Calculations on Li4YTaO6 (C2) (+1.6% uniaxial strain along [100]) with PBE0@PBE yield a theoretical band gap of 6.59 eV.
With PBEsol, we obtain for Li4BaMgSi2 (No. 25) (-1.2% biaxial strain in the (100) plane) an energy difference ΔE with respect to the unstrained lattice of 1.479 meV/atom and a mean in-plane normal stress in the tension-positive convention of -0.851 GPa.
With PBEsol, we obtain for La3Ti2N3O4 (I-4m2) (-0.5% uniaxial strain along [001]) a mean atomic volume of 13.0 Å³ per atom.
Calculations on ordered W0.5Mo0.5N (No. 44) (+1.2% biaxial strain in the (001) plane) with PBE yield a longest W–X distance (X = first-shell neighbor) of 2.223 Å and a perpendicular strain ε⊥ along the (001) normal of -0.769 %.
Calculations on NbTi2Al6 (C222) (on the lattice of NbW2Al6) with r2SCAN yield a theoretical band gap of 0.00 eV.
With HSE06@PBE, we obtain for RbNaHI (No. 99) (+1% uniaxial strain along [001]) a theoretical band gap of 4.27 eV.
With PBE, we obtain for rhombohedral BaTiO3 (No. 160) a ΔE relative to Pm-3m of -14.44 meV/atom.
With HSE06@PBE, we obtain for ordered W0.5Mo0.5Te2 (No. 164) a theoretical band gap of 1.10 eV.
Calculations on BaIr2B2 (No. 139) (on the lattice of BaIr2P2) with PBEsol yield an electronic DOS in a window of about ±0.2 eV centered on the Fermi energy of 0.325 states/eV per atom, a directionally averaged bare plasma frequency of 3.250 eV, a free-carrier plasma energy in the ab plane of 3.562 eV, a ħω_p,c of 2.514 eV, a direction-averaged ρλ of 23.59 10⁻¹⁶ Ω m² and a product of resistivity and electron mean free path in the ab plane of 19.83 10⁻¹⁶ Ω m².
With LDA, we obtain for MoO3 (No. 33) (+1.5% shear strain between [001] and [010]) a theoretical Eg (direct) of 1.576 eV. Experimentally, MoO3 (orthorhombic alpha-MoO3, Pnma) has a smallest direct gap of 3.2 eV (nanostructure, diffuse reflectance spectroscopy).
With PBEsol, we obtain for PrPtGa3 (I-4m2) a theoretical band gap of 0.00 eV.
Calculations on ZnSiO3 (No. 12) (-1.5% uniaxial strain along [010]) with HSE06@PBE yield a theoretical Eg (direct) of 4.793 eV.